Compound  Space group  System  Theory  Remark  Result  experiment
dehydroxylated pyrophyllite (Al$_2$Si$_4$O$_{11}$)  -  +1.5% uniaxial strain along [010]  HSE06+D3(BJ)  -  computed bandgap 6.16 eV  -
BaRu$_2$BP  I4mm  -  vdW-DF  -  volume per atom 19.7 Å3/atom  -
Ge5SSeTe3  Cm  -  DFT (PBEsol)  -  lowest optical-branch frequency at the BZ center (negative for an imaginary mode) 43.20 1/cm  -
YLu$_3$Al$_4$  Im-3m  -  DFT (PBEsol)  -  E$_f$ -0.40 eV per atom  -
Rb2MoH4Br2  I4/mmm  -  DFT (PBEsol)  -  average DOS within approximately ±0.2 eV of the Fermi level 0.591 states/eV per atom; spin polarization near the Fermi level 99.31 %; elastic constant C$_{11}$ 35.67 GPa; elastic constant C$_{12}$ 7.48 GPa; elastic constant C$_{13}$ 2.19 GPa; elastic constant C$_{33}$ 37.14 GPa  -
Cs$_2$CaMgAs$_2$  P-4m2  -  SOGGA  -  volume per atom 32.4 Å3/atom  -
LiO  P-62m  at 6 GPa  M11  -  computed minimum direct band gap 11.16 eV  LiO (P63/mmc) at ambient pressure: optical gap = 3.0 eV (powder, 295 K, UV/Vis diffuse reflectance)
ordered Ba$_{0.25}$Sr$_{0.25}$Ca$_{0.5}$O$_2$  C2/m  -  r2SCAN meta-GGA  doubtful  direction-averaged hole mass m$_h$ (harmonic mean) 2.055 mₑ  -
Nb$_4$N$_3$  Cmmm  -  r2SCAN meta-GGA  -  volume per atom 11.9 Å3/atom  -
BaSrBiI  R3m  -  optB88-vdW  -  volume per atom 44.8 Å3/atom  -
NaAsCO  R-3  -  DFT (PBEsol)  -  direction-averaged hole mass m$_h$ (harmonic mean) 3.091 mₑ; shear modulus (VRH average) 8.35 GPa; E$_{VRH}$ 22.89 GPa; elastic constant C$_{11}$ 33.41 GPa; elastic constant C$_{12}$ 19.54 GPa  -
BaAuInGe2  I-4m2  -  BLYP  doubtful: it includes the strain energy of another functional's geometry  E$_f$ -0.34 eV per atom  -